Ru3MoTi4 [P4/mmm]
functional: r²SCAN
avg. Im ε_inter for λ from 800 to 2500 nm: 28

Al4Ga3Ba2Ge [P-4m2]
functional: r²SCAN
per-atom electron population of the occupied Al(3p) states: 2.1
barycentre of the filled part of the Al 3p band referenced to the Fermi energy: -3.56 eV
per-atom electron population of the occupied Ge(4s) states: 1.4
barycentre of the filled part of the Ge 4s band referenced to the Fermi energy: -8.42 eV
per-atom electron population of the occupied Ge(4p) states: 3.0
barycentre of the filled part of the Ge 4p band referenced to the Fermi energy: -3.25 eV

Sn2Ni3Mn3 [R3m]
functional: r²SCAN
average volume per atom: 14.2 A^3/atom

Ir6CoFe5 [C2/m]
functional: r²SCAN
Co magnetic moment: -2.29 μ_B

Nb6Li3O11 [P-3m1]
functional: r²SCAN
formation energy per atom: -2.51 eV per atom

VCoNiRh [Pmmm]
functional: r²SCAN
mean Bader atomic volume of vanadium: 9.2 Å³
mean Bader atomic volume of cobalt: 11.3 Å³
mean Bader atomic volume of nickel: 11.6 Å³
mean Bader atomic volume of rhodium: 15.6 Å³

IrSnFeO6 [P-31c], recoil-free γ-ray resonance absorption by iridium-193
functional: r²SCAN
Ir Mössbauer isomer shift with respect to iridium metal: -0.09 mm/s

C4H4Mo2N2O6 [Pbca]
functional: r2SCAN+SOC
r2SCAN-calculated gap including spin-orbit effects: 1.30 eV

NbTiGe [P4/nmm]
functional: r²SCAN
ρλ product along the least favorable axis: 24.1 ×10⁻¹⁶ Ω m²

spinel MnLu2Se4
functional: HSE06
calculated direct band gap: 2.13 eV

Li4Sr3As2P2 [Immm]
functional: r²SCAN
abs(C_Q) for As: 23.0 MHz
highest ν_NQR(As): 12.3 MHz
V_zz(P): 12.0 ×10²¹ V/m²
EFG asymmetry parameter η at the P site: 0.09

Pt5IrLa6 [C2/m]
functional: r²SCAN
La–Ir nearest-neighbor distance: 2.92 Å
La–Pt nearest-neighbor distance: 2.99 Å

ScMnSe3 [C2/m]
functional: HSE06
calculated energy gap: 0.29 eV

ScLa [P4/mmm]
functional: r²SCAN
real dielectric function ε_1(633 nm): -7.7
imaginary part of the dielectric constant at a wavelength of 633 nm: 20

MgTlCs2Cl5 [Immm]
functional: r2SCAN+rVV10
average Bader charge of Cs: 0.85 e
average Bader charge of Tl: 0.80 e
average Bader charge of Mg: 1.74 e
average Bader charge of Cl: -0.85 e

IrCl4F6 [P21/c]
functional: r2SCAN+rVV10
J_s: 0.18 T
DOS spin polarization at E_F: -94 %

RuHgRbBr6 [P312]
functional: r2SCAN+rVV10
basal-plane hole effective mass: 5.4 m_0
effective mass of holes in the c direction: 36 m_0

C10H9BrO2 [P-1]
functional: r2SCAN+rVV10
formation energy relative to the convex hull: 214 meV atom⁻¹
atomization energy per atom: 4.97 eV per atom
theoretical density: 1.83 g/cm3

CaAgNaBr4 [Imma]
functional: HSE06
calculated energy gap: 4.32 eV

BaCaZnBi2 [Cmc21]
functional: r2SCAN+rVV10
elastic stiffness constant C11: 80.9 GPa
elastic stiffness constant C12: 32.8 GPa
elastic stiffness constant C13: 19.5 GPa
elastic stiffness constant C22: 68.2 GPa
elastic stiffness constant C23: 15.1 GPa
elastic stiffness constant C33: 57.1 GPa

Zn4Ba [I4/mmm]
functional: r²SCAN
average Bader charge of Ba: 1.23 e
average Bader charge of Zn: -0.31 e

AcCrAsO6 [C2]
functional: HSE06
largest unsigned sphere-projected magnetic moment among chromium sites: 1.68 μ_B

ordered Hf0.5Ti2.5Ru2 [P4/mmm]
functional: r²SCAN
remark: metallic, and in good metals electrons carry most of the heat
ratio of bulk modulus to shear modulus: 1.90
longitudinal sound velocity: 5.97 km s⁻¹
shear wave velocity: 3.32 km s⁻¹
average sound velocity: 3.70 km s⁻¹
Debye temperature θ_D: 443 K
κ_L,min: 1.1 W m-1 K-1

SnAl2OBr6 [P21/c]
functional: r2SCAN+rVV10
per-atom electron population of the occupied O(2p) states: 5.2
occupied O 2p band center relative to the valence band maximum: -4.46 eV
per-atom electron population of the occupied Br(4p) states: 5.3
occupied Br 4p band center relative to the valence band maximum: -1.63 eV

TlFe(SeO4)2 [R-3]
functional: r2SCAN+U shifted to the HSE06 gap
n(E ⊥ c) at 589 nm: 1.95
refractive index for 589 nm light polarised parallel to the c-axis: 1.94

Rh12NiCr3 [P4/mmm]
functional: r²SCAN
calculated energy gap: 0.00 eV

AlLiRb2Cl6 [Fm-3m]
functional: r2SCAN+rVV10
formation energy per atom: -2.15 eV per atom

C6H4N2O5 [P212121]
functional: r2SCAN+rVV10
average volume per atom: 10.0 A^3/atom
experiment: volume 10.78 Å³/atom (diffraction)

Na3PaNp2Te6 [C2/m]
functional: r2SCAN+rVV10
DOS at E_F with SOC: 0.49 per eV per atom

TiPdTeO6 [P-31c]
functional: r²SCAN
per-atom electron population of the occupied Te(5p) states: 1.2
occupied Te 5p band center relative to the valence band maximum: -6.23 eV
per-atom electron population of the occupied O(2p) states: 4.9
occupied O 2p band center relative to the valence band maximum: -3.37 eV

GaAu2Sr2 [C2/c]
functional: r²SCAN
mean Bader atomic volume of strontium: 20.3 Å³
mean Bader atomic volume of gold: 31.2 Å³
mean Bader atomic volume of gallium: 26.4 Å³

PrB6 [Pm-3m]
functional: r²SCAN
plasma frequency: 5.76 eV
rms band velocity at the Fermi level: 11.2 ×10⁵ m/s
electrical resistivity times electron MFP: 17.2 ×10⁻¹⁶ Ω m²